DFT results

According to rev-vdW-DF2, TiSn2TaSe3S5 in Pm has a cell volume per atom of 23.0 A^3/atom.

At the GGA-PBEsol level, SrNi2O3 in Cmmm, No. 65 shows a DOS within ~0.2 eV of EF of 0.649 states/eV per atom, a spin polarization P close to the Fermi level of -33.36 % and a largest single-site spin moment (m_max) of 0.316 Bohr magnetons.

According to PET-OMat-S (machine-learned potential), InZr3Bi5 in P6/mmm has an enthalpy of formation of -0.10 eV atom⁻¹.

According to mBJ, ZnAl3AsTe4 in P1, No. 1 has a hole effective mass (harmonic mean over directions) of 0.407 m0.

At the rVV10 level, CsCl-type cobalt monosilicide in Pm-3m, No. 221 (without spin polarization) shows a DOS within ~0.4 eV of EF of 0.942 states/eV per atom and a total energy with respect to the ferromagnetically initialised solution of 25.46 meV per Co atom.

At the GGA-PBEsol level, PbSnHgSe3 in P2_1/m, No. 11 shows a calculated E_gap of 0.22 eV.

According to r²SCAN+rVV10, NbMoAl6 in P4/mmm has a DOS within ~0.2 eV of EF of 0.414 states/eV per atom.

According to rev-vdW-DF2, Ga4Al4Te3SeS4 in P3m1, No. 156 (uniaxial strain ε = -1.5% along [11-20]) (remark: doubtful) has an electron effective mass of 0.48 m0.

At the MACE-MPA-0 (machine-learned potential) level, C15 ZrCo2 in Fd-3m shows a cell volume per atom of 13.9 A^3/atom. Measurements on it find a volume of 13.89 Å³/atom (diffraction).

According to HSE06 hybrid DFT, Be6CdHgS8 in F-43m, No. 216 has a cell volume per atom of 16.9 A^3/atom.

At the GGA-PBEsol level, Pd5AuBi in P4/mmm, No. 123 shows a cell volume per atom of 17.2 A^3/atom.

According to r2SCAN meta-GGA, Ir2Rh4Al3Cd3 in Pmmm, No. 47 (lattice fixed to that of Ir2Rh4Al3Ga3) has a ⟨dNN⟩ of 2.553 Å and a mean Cd-site bond distance (CN = 8) of 2.674 Å.

At the GGA-PBEsol level, PbSb2O6 (lead metaantimonate) in P-31m, No. 162 shows a low-frequency dielectric constant of 16.2.

According to GGA-PBEsol, Pb3Cd2Se2Te3 in R3m, No. 160 (remark: doubtful: the gap is so narrow that the bands may be crossed or inverted) has a calculated E_gap of 0.13 eV.

At the PET-OMat-S (machine-learned potential) level, AlB3P3As in Cm, No. 8 (remark: without LO-TO splitting) shows a highest-frequency Γ mode without LO–TO splitting of 702 cm-1.

According to HSE12, Ag2CuSbS4 in I-42m has a calculated lowest direct bandgap of 1.015 eV.

At the GAM level, Sc2MnCdC in P4/mmm, No. 123 shows an enthalpy of formation of -0.06 eV atom⁻¹.

At the PBEsol+DMFT level, HfV2Se6 in C2/m, No. 12 (lattice fixed to that of HfPt2Se6) shows a max. long-lived d moment (PM state) of 1.189 Bohr magnetons, a largest instantaneous d-shell moment m_inst of 2.050 Bohr magnetons and a mass enhancement m*/m of 2.150.

At the GGA-PBEsol level, Ag3PO4 in P-43n (+1.5% biaxial strain in the (001) plane) shows a cell volume per atom of 13.4 A^3/atom. When unstrained Ag3PO4 (P-43n) is measured, the volume is 13.68 Å³/atom (diffraction).

According to r2SCAN meta-GGA, NbZn4 in R-3m, No. 166 has a ρ_calc of 7.762 g/cm3, a ⟨dNN⟩ of 2.716 Å, an a of 2.788 Å, a c lattice constant of 33.80 Å and a mean Zn-site bond distance (CN = 12) of 2.765 Å.

At the r²SCAN+D3(BJ) level, In4Te2SeS in R3m, No. 160 shows a cell volume per atom of 31.7 A^3/atom.

According to rVV10, C2Cl16Si6 in P-1 has a cell volume per atom of 24.1 A^3/atom.

According to r2SCAN meta-GGA, Sn8GeC7 in P-4, No. 81 has an enthalpy of formation of 0.84 eV atom⁻¹.

At the SCAN level, ZrVSe4 in P2/m, No. 10 (remark: doubtful: it includes the strain energy of another functional's geometry) shows an enthalpy of formation of -1.11 eV atom⁻¹.